First-principles data

- Au-Cu compound AuCu2 [P-3m1, no. 164], (11-20) face, 7.0-Å-thick slab: PET-OMat-S (machine-learned potential) surface energy per unit area 1.19 J/m2
- Mg2SnSiN4 [I-4], (100) surface, 4.7 Å film: PBE valence band maximum below the vacuum level 4.38 eV
- CdZnC4N4S4 [I-4, no. 82], neutral N vacancy (V_N), simulation box of 28 atoms: PBEsol calculated largest spacing between adjacent energy levels near the Fermi level 1.700 eV, calculated HOMO-LUMO gap 0.669 eV
- Hg2ZnSTe2 [Imm2, no. 44]: PBEsol E_form -0.24 eV per atom
- NbTi3Si4 [Pmmm], neutral Si vacancy (site 1 of 2), 32-atom cell, from the pure elements: PBE defect formation enthalpy ΔHf 1.98 eV
- 3R-molybdenum disulphide, isolated sheet, 2 layers thick: LDA (remark: doubtful) valence band maximum below the vacuum level 5.55 eV [expt.: MoS2 (2H monolayer, P63/mmc): ionisation energy = 6.02 eV (monolayer, UPS)]
- Zr-Mo compound ZrMo2 [I41/amd, no. 141], Sc-for-Zr substitution (Sc_Zr), biaxial ε∥ = -0.8% on (001), 25% Sc: PBEsol+SOC density of states N(E) averaged over approximately EF ± 0.4 eV 0.698 states/eV per atom
- MoSTe, P substituting for S in a sheet, 14.3% P: PBEsol (remark: doubtful) electron affinity 4.29 eV
- copper indium oxide [P3m1, no. 156]: MACE-MPA-0 (machine-learned potential) volume per atom 14.5 Å^3/atom [expt.: CuInO2 (R-3m): volume = 13.60 Å³/atom (diffraction)]
- Co-Pt-Al compound CoPtAl2 [P4/mmm, no. 123], (110) face, 6.4-Å-thick slab: r2SCAN (remark: doubtful: it includes the strain energy of another functional's geometry) surface energy per unit area 1.70 J/m2
- manganese iron cobalt phosphide Mn3FeCo4P4 [Pm, no. 6]: PBEsol magnetization M 0.88 μ_B/atom
- ZrSnS2Se2 [P3m1, no. 156], In-for-Sn substitution (In_Sn), 1 out of 4: LDA calculated largest spacing between adjacent energy levels near the Fermi level 0.236 eV, calculated HOMO-LUMO gap 0.000 eV